Simulation summary

Crystal	Space group	System	Method	Cell volume per atom [A^3/atom]	measured
double perovskite Ca₂CrOsO₆	-	-	DFT-r2SCAN	11.1	-
tetragonal Ca2 F7 La1	I4/mmm	-	DFT-r2SCAN	12.9	-
hexagonal Ba1 Pd1 S3	P6₃/mmc	-	optB86b-vdW	22.6	-
orthorhombic Ho1 Na5 Te4	Pmmn	-	DFT-PBE	38.3	-
tetragonal F5 Mn2	P4/n	-	r2SCAN+U	13.4	-
orthorhombic Br1 F1 Sn1	Pnma	-	vdW-DF-cx	23.7	-
CsCoO3	P63/mmc	-	DFT-r2SCAN	16.4	-
orthorhombic B2 Ru2 Th1	Fddd	-	DFT-PBE	15.0	-
cubic Cs1 Pt1 Rb1	F-43m	-	DFT-r2SCAN	42.5	-
rhombohedral La1 Lu1 N2	R-3m	-	DFT-r2SCAN	15.8	-
monoclinic Al2 H8 Sr1	C2/m	-	DFT-HSE06	12.0	-
rhombohedral Ce1 La2 O5	R-3m	-	DFT-r2SCAN	15.3	-
orthorhombic Pb1 Pd1 Tl1	Cmce	-	DFT-r2SCAN	24.0	-
Na6Si2O7	P1	no spin	DFT-r2SCAN	12.8	-
rhombohedral As2 Np3 Pd2 Te1	R-3m	-	DFT-PBE	23.4	-
orthorhombic BiOF (bismuth oxyfluoride)	Pbcm	-	DFT-HSE06	15.0	BiOF (P4/nmm): volume = 14.57 Å³/atom (diffraction)
Fe2O(PO4)	C2/c	-	PBE0	11.2	volume = 11.10 Å³/atom (diffraction)
orthorhombic Ca1 Cu2 S2	Pnnm	-	DFT-r2SCAN	18.1	-
orthorhombic Cl6 Ti1 V1	Fdd2	-	DFT-PBE	25.2	-
hexagonal Ga1 La1 Ni1	P-62m	-	DFT-r2SCAN	19.6	Ga1 La1 Ni1 (P21/c): volume = 20.64 Å³/atom (diffraction)
rhombohedral Cs1 I5 Tl2	R3	-	r2SCAN+rVV10	48.0	-
orthorhombic Bi3 In2 K3	Cmcm	-	r2SCAN+rVV10	35.8	-
Cs3AgTe	P3m1	-	r2SCAN+rVV10	52.9	-
tetragonal Mo2 N2 Ta3	I4/mmm	-	DFT-r2SCAN	13.1	-
rhombohedral Nb5 S8	R3m	-	DFT-PBE	18.6	-
orthorhombic TlOF (thallium oxyfluoride)	Pnma	-	DFT-r2SCAN	12.5	-
rhombohedral As2 Ba2 La1	R-3m	-	r2SCAN+rVV10	41.9	-
Ni3Co3S8	R-3m	-	DFT-r2SCAN	15.2	-
monoclinic Co3 Mg2 O6	C2/m	-	DFT-r2SCAN	9.3	-
tetragonal F6 Na1 Rh1	I-4m2	-	DFT-r2SCAN	14.7	-
tetragonal Pb2 Pd1	I4/mcm	-	DFT-r2SCAN	23.7	volume = 22.95 Å³/atom (diffraction)
tetragonal Cd1 Cl6 Cr1 Cs2	P4₂/mnm	-	DFT-PBE	29.3	-